Calculated properties

| formula | symmetry | theory | volume in the random-phase approximation [A^3/atom] | expt. |
|---|---|---|---|---|
| CsRb2TlAt4 | R-3m | the RPA on the volume (on r²SCAN's orbitals) | 51.19 | - |
| wurtzite-derived manganese germanium nitride | - | the RPA on the volume (on r²SCAN's orbitals) | 12.02 | - |
| o-hafnium oxide | Pca21 | the RPA on the volume (on r²SCAN's orbitals) | 10.94 | HfO2 (P21/c): volume 11.53 Å³/atom (diffraction) |
| ordered Ga0.5Al1.5O3 | P-1 | the RPA on the volume (on r²SCAN's orbitals) | 9.67 | - |
| silica | R-3 | the RPA on the volume (on r²SCAN's orbitals) | 17.56 | SiO2 (P3221): volume 12.55 Å³/atom (diffraction) |
| SrCdHf2O6 | Cmcm | the RPA on the volume (on r²SCAN's orbitals) | 12.93 | - |
| Tl2RaGeTe4 | I-42m | the RPA on the volume (on r²SCAN's orbitals) | 35.57 | - |
| Na2CdSiO4 | I-42m | the RPA on the volume (on PBEsol's orbitals) | 13.60 | - |
| Fr2SbH | Cmcm | the RPA on the volume (on r²SCAN's orbitals) | 39.55 | - |
| Ag2TaSbO6 | Imm2 | the RPA on the volume (on r²SCAN's orbitals) | 13.82 | - |
| V2NiH6 | I4/mmm | the RPA on the volume (on r²SCAN's orbitals) | 6.30 | - |
| Mn4O5(OH)3 | P1 | the RPA on the volume (on r²SCAN's orbitals) | 8.60 | - |
| Co2MnO5(OH) | Pmn21 | the RPA on the volume (on r²SCAN's orbitals) | 8.20 | - |
| KAl2TaO6 | C2/m | the RPA on the volume (on r²SCAN's orbitals) | 10.91 | - |
| MgSO3·5H2O | P1 | the RPA on the volume (on r²SCAN's orbitals) | 8.38 | - |
| AgGaI4 | I-4 | the RPA on the volume (on r²SCAN's orbitals) | 38.35 | - |
| B14Se5 | P21/m | the RPA on the volume (on r²SCAN's orbitals) | 12.90 | - |